Calculated properties

Task: estimate the LDA result for CGe3 in P3m1.
Answer: atomic volume 16.2 Å³ per atom

Task: estimate the GGA-PBE result for Ga12NiPr2 in P4/nbm.
Answer: a 6.113 Å and lattice parameter c 15.45 Å

Task: estimate the rVV10 result for rock-salt nickel oxide (remark: not the ground state; doubtful).
Answer: mean density of states in a window of roughly ±0.4 eV centred on E_F 0.478 states/eV per atom

Q: What does HSE06@PBE give for MgS (magnesium sulfide) in P63mc (uniaxially strained by -1.5% along [1-100])?
A: The theoretical minimum direct band gap is 4.379 eV.

Task: estimate the SevenNet-l3i5 (machine-learned potential) result for CuO in Fm-3m.
Answer: bulk modulus B 172 GPa

Q: What does PET-OMAD-S (machine-learned potential) give for CsCl-type AgSc?
A: The polycrystalline shear modulus in the Voigt-Reuss-Hill approximation is 32.17 GPa, the Young's modulus (Voigt–Reuss–Hill average) is 85.75 GPa, the elastic tensor component C11 is 107.4 GPa, the elastic tensor component C12 is 74.56 GPa, the elastic tensor component C44 is 50.31 GPa and the Poisson's ratio (Hill) is 0.333.

Q: What does r²SCAN give for NiAs-type titanium monosulfide?
A: The atomic volume is 14.9 Å³ per atom.
As measured, it has a volume of 15.18 Å³/atom (diffraction).

Q: What does LAK give for 2H-WS2 in P63/mmc (-2.25% uniaxial strain along [11-20], other dimensions held) (remark: doubtful)?
A: The CBM effective mass is 0.51 m₀.